revTPSS gives SnMgO2 [P4mm] a calculated smallest direct gap of 1.756 eV.
PBEsol gives CoNiGeSi [Pm] a formation energy of -0.5 eV per atom.
PBEsol predicts that Al2Sc5InN8 [I-4m2] has an electron effective mass of 0.35 electron masses.
LDA predicts that BiRuO3 [Pm-3m] (remark: doubtful: it includes the strain energy of another functional's geometry) has a formation energy of -1.0 eV per atom.
LDA gives ordered Hf0.25Ti0.75Si [Pmma] a calculated band gap of 0.0 eV.
PBEsol gives GaAl3O6 [R3] a calculated band gap of 4.8 eV. Experimentally, GaAl3O6 (alloy, R-3c) has a band gap of 7.88 eV (film, XPS energy-loss onset).
PET-OMAD-S (machine-learned potential) gives ordered W0.5Mo0.5O3 [Cmmm] a volume of 15 Å³ per atom.
HSE06@PBE gives BiSbAs2O10 [P-1] (biaxially strained by +2% in the (100) plane) a calculated band gap of 2.2 eV.
MACE-MPA-0 (machine-learned potential) gives HfSc2MgO6 [P-3m1] (remark: doubtful: it relaxed to a cell whose proportions differ from the given one's by over 8%) a shear modulus (Hill average) of 40.49 GPa, a Young's modulus (Hill average) of 108.9 GPa, an elastic constant C11 of 233.7 GPa, an elastic constant C12 of 114.2 GPa, an elastic constant C13 of 102.4 GPa and an elastic constant C33 of 100.7 GPa.
PBE gives ordered Ga0.5Al0.5Sb [Cm] (ε_[010] = +3%, uniaxial) a volume of 30 Å³ per atom.
MACE-MPA-0 (machine-learned potential) predicts that WC-type NbN (ε_[0001] = +0.5%, uniaxial) has a volume of 11 Å³ per atom. Experimentally, unstrained NbN (P-6m2) has a volume of 10.44 Å³/atom (diffraction).
rSCAN gives beta-Zr a density of states within about 0.2 eV of the Fermi level of 1.751 states/eV per atom and a mean Fermi velocity of 4.127 10⁵ m/s.